HSEsol run on C10H8Br2F2N2Pd [P-1], under 0.5 GPa finished: computed Eg = 3.43 eV
mBJ run on F6 Mo1 Sb1 [R-3] finished: net spin moment = 0.38 μB/atom
hybrid DFT (HSE06) run on Co1 Cu1 Ru1 Ta1 [Pmmm] finished: D(E) averaged from about 0.2 eV below to about 0.2 eV above EF = 0.369 states/eV per atom, spin polarization around the Fermi energy = 14.93 %, largest local magnetic moment (spin contribution) = 1.783 Bohr magnetons
r²SCAN+rVV10 run on boron monoselenide (BSe) [Fm-3m] finished: bulk modulus B0 = 122 GPa
hybrid DFT (HSE06) run on I5 In4 Na1 [R-3m] finished: heat of formation = -0.75 eV per atom
M06-2X run on hexagonal tungsten disilicide finished: photon energy at which the absorption coefficient reaches 10 μm⁻¹ = 3.494 eV, spectral reflectance at 589 nm = 37.84 %, RI at 589 nm = 4.196, 589 nm extinction coefficient = 0.000, RI at 193 nm = 4.095, 193 nm extinction coefficient = 2.390 [lab value: WSi2 (C11b, I4/mmm): refractive index = 1.073 (single crystal, at 193.7 nm, along c, reflectivity and ellipsometry)]
DFT-PBEsol run on Au2 Se4 Si1 Zn1 [Pmn21], -1% strain applied along the [001] axis finished: strain energy = 0.404 meV/atom, uniaxial normal stress (compression negative) = -0.519 GPa
rev-vdW-DF2 run on Se8 Sn3 Ta1 [P-3m1] finished: ρ_calc = 6.413 g/cc, average nearest-neighbor distance = 2.705 angstrom, unit cell dimension a = 3.766 angstrom, unit-cell parameter c = 24.64 angstrom, Ta-site bond length averaged over the 6 nearest neighbours = 2.662 angstrom
DFT (r2SCAN) run on C4 Nb2 Ta1 W1 [R3m] finished: computed Eg = 0.00 eV
r²SCAN+rVV10 run on TlSnGaF6 [P3] finished: CBM effective mass = 0.72 m_0
DFT-PBEsol run on Ag1 Cd1 Y2 [P4/mmm] finished: volume = 24.0 Å³ per atom
DFT (r2SCAN) run on Nb3CrAl2B2 [P3m1] finished: heat of formation = -0.33 eV per atom
hybrid DFT (HSE06) run on Al7 As1 P2 Sb4 [R3m] finished: computed Eg = 1.04 eV
DFT (r2SCAN) run on Hf2Ir3Ni3 [Pmmm], +1.5% biaxial strain in the (010) plane finished: D(E) averaged from about 0.2 eV below to about 0.2 eV above EF = 0.839 states/eV per atom, strain energy = 6.907 meV/atom, average in-plane stress (tensile positive) = 5.123 GPa
DD-RSH-CAM run on Al1 F8 Nb1 [Amm2] finished: computed Eg^dir = 10.73 eV, median energy of optical transitions = 18.21 eV
hybrid DFT (HSE06) run on Al2 Bi1 La1 O6 [Imm2] finished: computed Eg = 4.68 eV
DFT-PBEsol run on F2 La2 O1 Se1 [R-3m], under 8 GPa finished: CBM effective mass = 1.33 m_0
SCAN+rVV10 run on trigonal selenium [P3121], strained +4.5% in shear between [11-20] and [0001] (remark: doubtful: it relaxed to a cell whose proportions differ from the given one's by over 8%) finished: CBM effective mass = 0.21 m_0
hybrid DFT (HSE06) run on Ag3 Au1 Cd2 O8 [P-1] finished: computed Eg^dir = 2.246 eV
TASK run on Li2AgF3 [P-3m1] finished: computed Eg = 3.29 eV
PBEsol+U run on gadolinium niobate (GdNbO4) [C2/c] finished: net spin moment = 1.17 μB/atom
PBEsol+DMFT run on C2 Fe1 Sc1 [Amm2], +1.6% biaxial strain parallel to (001) finished: maximum PM-phase persistent d-shell moment = 0.524 Bohr magnetons, maximum equal-time d-shell moment = 1.792 Bohr magnetons, quasiparticle mass enhancement factor m*/mb = 1.521
N12 run on Ba1 Ge1 Ir1 O6 [P312], +2% biaxial strain parallel to (0001) finished: volume = 14.7 Å³ per atom
DFT-PBEsol run on Co1 Fe9 Mn2 [P-6m2] (remark: doubtful) finished: heat of formation = -0.03 eV per atom
DFT (r2SCAN) run on Al4 As3 Ga2 P3 [Pm] finished: orientationally averaged effective hole mass (harmonic average) = 0.265 m_0
PET-OMat-S (machine-learned potential) run on Pd3 Pt2 Ru1 Si3 [Amm2] finished: bulk modulus B0 = 186 GPa
DFT-PBEsol run on Au2 V1 [Cmcm], -1% biaxial strain parallel to (001) finished: D(E) averaged from about 0.4 eV below to about 0.4 eV above EF = 0.934 states/eV per atom, largest local magnetic moment (spin contribution) = 1.817 Bohr magnetons, strain energy = 2.945 meV/atom, average in-plane stress (tensile positive) = -3.942 GPa
DFT (r2SCAN) run on Ce1 In1 Rh1 [P-62m], -1.5% biaxial strain parallel to (0001) finished: unit cell dimension a = 7.462 angstrom, unit-cell parameter c = 4.029 angstrom, ρ_calc = 9.176 g/cc, average nearest-neighbor distance = 2.860 angstrom, minimum distance from Rh to its nearest neighbors = 2.744 angstrom, longest center-to-vertex distance in the Rh coordination polyhedron = 3.019 angstrom [lab value: unstrained Ce1 In1 Rh1 (P-62m): a = 7.552, c = 4.055 Å]
DFT (LDA) run on chlorine (Cl) [Cmce], under 3 GPa (remark: without LO-TO splitting) finished: top zone-centre optical mode = 437 cm^-1 [lab value: Cl (Cmce) at ambient pressure: highest zone-centre phonon = 540 cm⁻¹ (15 K, Raman spectroscopy)]
MACE-MPA-0 (machine-learned potential) run on N1 O1 Zr4 [I41md], -2% strain applied along the [001] axis finished: strain energy = 4.361 meV/atom, uniaxial normal stress (compression negative) = -4.263 GPa
PET-OMat-S (machine-learned potential) run on VCo3Pd2 [C2/m] finished: bulk modulus B0 = 174 GPa
r²SCAN+rVV10 run on S1 Se1 Sn1 Zn1 [P3m1], +3% biaxial strain parallel to (0001) finished: unit cell dimension a = 3.973 angstrom, unit-cell parameter c = 15.49 angstrom, ρ_calc = 4.627 g/cc, average nearest-neighbor distance = 2.518 angstrom, minimum distance from Se to its nearest neighbors = 2.726 angstrom, longest center-to-vertex distance in the Se coordination polyhedron = 2.729 angstrom